When InSe (I4/mcm) is calculated with PBEsol, the E_f is -0.4 eV/atom. In the lab, InSe (R3m) shows a formation enthalpy of -118 kJ/mol (at 298 K). When hexagonal Cu2Sc (P6/mmm) (constrained to the ScZn2 lattice) is calculated with r2SCAN, the mean nearest-neighbor separation is 2.644 Å and the mean distance between the copper site and the 3 closest atoms is 2.489 Å. We ran PET-OMat-S (machine-learned potential) on tetragonal AgAuHf (I4mm) (remark: without LO-TO splitting) and found that its highest phonon wavenumber at q = 0 (without LO–TO splitting) is 163 1/cm. When monoclinic CdAu2SiSe3Te (Cm) is calculated with HSE06, the theoretical energy band gap is 0.9 eV. When orthorhombic Ga2NiCa (Cmcm) is calculated with HSE06, the DOS within ~0.2 eV of EF is 0.365 states/eV per atom. When tetragonal Zn4RuTi3 (P4/mmm) is calculated with MACE-MPA-0 (machine-learned potential), the C44 is 56.75 GPa, the νH is 0.300, the speed of sound (longitudinal, polycrystalline) is 4.903 km/s, the shear sound speed (polycrystalline) is 2.623 km/s and the Debye temperature ΘD from the average sound velocity is 351.9 K. We ran PBEsol on rhombohedral Cu2PdCa (R3m) and found that its C13 is 25.61 GPa, its C33 is 86.49 GPa, its C44 is 15.63 GPa, its νH is 0.295, its speed of sound (longitudinal, polycrystalline) is 4.002 km/s and its shear sound speed (polycrystalline) is 2.156 km/s. When tetragonal Al4GaN2P3 (I-4m2) is calculated with r2SCAN, the cell volume per atom is 16 Å^3/atom. When Mg2ScZrAu2Cu2 (P-4m2) (on the lattice of Mg2ScZrAu2Ag2) is calculated with vdW-DF3-opt1, the theoretical energy band gap is 0.0 eV. We ran BEEF-vdW on tetragonal TiVCN (P4/nmm) and found that its E_f is -1.1 eV/atom. When orthorhombic NbTa2Si (Ama2) ((010) in-plane biaxial strain of -0.5%) is calculated with PBEsol, the cell volume per atom is 16 Å^3/atom. We ran SevenNet-l3i5 (machine-learned potential) on orthorhombic Al2GaMgSr (Imm2) (remark: without LO-TO splitting) and found that its highest phonon wavenumber at q = 0 (without LO–TO splitting) is 268 1/cm. We ran r2SCAN on CaGa2Se4 (P-42m) and found that its cell volume per atom is 29 Å^3/atom. Experimentally, CaGa2Se4 (Fddd) has a volume of 25.00 Å³/atom (diffraction). We ran r2SCAN on orthorhombic Li4KCsAsP (Pmm2) (remark: without LO-TO splitting) and found that its highest phonon wavenumber at q = 0 (without LO–TO splitting) is 462 1/cm. We ran HSE06 on rhombohedral MgZn (R-3m) (remark: without LO-TO splitting) and found that its highest phonon wavenumber at q = 0 (without LO–TO splitting) is 243 1/cm. We ran r2SCAN+rVV10 on monoclinic ReSSe (C2/m) and found that its lowest optical phonon frequency at Γ (imaginary shown as negative) is -250.8 1/cm. We ran PBEsol on MgHgBeS3 (Imm2) (-1.5% biaxial strain in the (001) plane) and found that its cell volume per atom is 20 Å^3/atom. We ran rVV10 on triclinic H2AlCl5 (P1) (remark: doubtful: this method may have relaxed the cell to another structure than the given one) and found that its lowest optical phonon frequency at Γ (imaginary shown as negative) is 47.22 1/cm. When orthorhombic AlHf3N2 (Immm) is calculated with r2SCAN, the lowest optical phonon frequency at Γ (imaginary shown as negative) is -88.89 1/cm. We ran r2SCAN on tetragonal GaNiMo (I4mm) (constrained to the TaNiGa lattice) and found that its DOS within ~0.2 eV of EF is 0.642 states/eV per atom, its mean Fermi velocity ⟨vF⟩ is 3.704 10⁵ m/s, its Drude plasma energy ħω_p averaged over directions is 4.675 eV, its Drude ħω_p (ab-plane component) is 5.048 eV, its unscreened plasma frequency along c is 3.820 eV and its direction-averaged ρλ is 10.36 10⁻¹⁶ Ω m². We ran r2SCAN on Nb2N (Pnnm) and found that its lattice constant a is 4.915 Å, its b is 5.424 Å, its lattice constant c is 3.030 Å, its volumetric mass density is 8.216 g/cc and its mean nearest-neighbor separation is 2.162 Å. In experiments on Nb2N (phase not stated), the density is 8.31 g/cm³ (X-ray). We ran LDA on trigonal VTiSeTe3 (P3m1) and found that its magnetization M is 0.1 μB per atom. We ran LDA on trigonal Ga2MoTa3C2 (P3m1) and found that its E_f is -0.5 eV/atom. When orthorhombic AuNiRuV (Pmmm) is calculated with WC, the magnetization M is 0.1 μB per atom. When rhombohedral GaIn4P2Sb3 (R3m) (+2.4% equibiaxial strain in (0001), other strain components zero) is calculated with PBEsol (remark: without LO-TO splitting), the highest phonon wavenumber at q = 0 (without LO–TO splitting) is 293 1/cm. When cubic AlCuNiTi (F-43m) ((001) in-plane biaxial strain of -0.5%) is calculated with optB86b-vdW, the theoretical energy band gap is 0.0 eV. We ran r2SCAN on tetragonal platinum monoboride (I4/mmm) and found that its lattice constant a is 3.817 Å, its lattice constant c is 7.508 Å, its volumetric mass density is 12.50 g/cc and its mean nearest-neighbor separation is 1.937 Å. In experiments on PtB (hexagonal, P63/mmc), the density is 17.25 g/cm³ (theoretical density). We ran r2SCAN on orthorhombic AgY2O2 (Fmmm) and found that its cell volume per atom is 18 Å^3/atom. We ran MACE-MPA-0 (machine-learned potential) on BaGa2As2 (R-3m) and found that its lowest optical phonon frequency at Γ (imaginary shown as negative) is 59.40 1/cm. We ran DD-RSH-CAM on monoclinic scandium orthotantalate (C2/m) and found that its theoretical direct band gap is 7.455 eV. When Cs2Na2HgAs2 (R-3m) is calculated with HSE06 (remark: without LO-TO splitting), the highest phonon wavenumber at q = 0 (without LO–TO splitting) is 237 1/cm. We ran bond-order (force field) on Cd2Zn3Te5 (I-4m2) (+3.6% shear strain between [100] and [001]) (remark: without LO-TO splitting) and found that its highest phonon wavenumber at q = 0 (without LO–TO splitting) is 238 1/cm.